Ag8Ga7BSe8S8 (P1) was studied in r2SCANh, where its V/N equals 22.3 Å³/atom.
TmAl3(BO3)4 (R32) was studied in r2SCAN+rVV10, where its V/N equals 8.8 Å³/atom. In experiments on it, the volume is 8.96 Å³/atom (293 K, diffraction).
GaIrMg (I2$_{1}$2$_{1}$2$_{1}$, #24) was studied in r2SCAN, where its V/N equals 15.9 Å³/atom.
Within r2SCAN+U, Ba15SrCu8O24 (C2) is found to have a V/N of 16.9 Å³/atom.